First-principles data

| crystal | space group | system | method | result | experiment |
|---|---|---|---|---|---|
| Si: silicon with 1 C, 2 O and 2 H added, structure 13cb05 | - | - | Our DFT code (PBEsol) | energy relative to the starting structure -0.88 eV | - |
| Cs5Ca2Sn2Cl13 | I4mm | (103) surface | r2SCAN+rVV10 | surface energy γ 0.26 J/m^2 | - |
| thallium molybdenum sulfide Tl₂Mo₉S₁₁ | R-3c | - | r2SCAN | volume 20.5 Å3/atom | Tl2Mo9S11 (R-3): volume = 20.09 Å³/atom (diffraction) |
| KZnP | P63/mmc | - | HSE06 | calculated minimum direct energy gap 1.77 eV | - |
| potassium nickel silicide KNi₂Si₂ | I4/mmm | (001)-oriented surface, no spin | PBE | surface energy γ 0.38 J/m^2 | - |
| Si, doped with 10^18.65 cm⁻³ B and 10^19.1 cm⁻³ Sn, grown at 800 °C | - | - | Our DFT code (r2SCAN) | log10 of the hole concentration in cm⁻³ 18.65; log₁₀ solid solubility (cm⁻³) 19.39; supersaturation expressed as a chemical potential difference -0.0661 eV | - |
| crystal of ZnSe grown under hydrogen at 10^0 bar, anion share 1 and a temperature of 650 °C, with lithium doping of 10^17.7 per cm³ | - | - | VASP (PBEsol) | log10 of the hole concentration in cm⁻³ 17.55; log10 of the compensating charge density in e/cm³ 13.58; supersaturation expressed as a chemical potential difference -0.711 eV | - |
| magnesium nickel silicide Mg₂Ni₂Si | Immm | - | r2SCAN | ΔE vs. competing phases 52 meV atom⁻¹; DOS(E_F) 0.37 per eV per atom | - |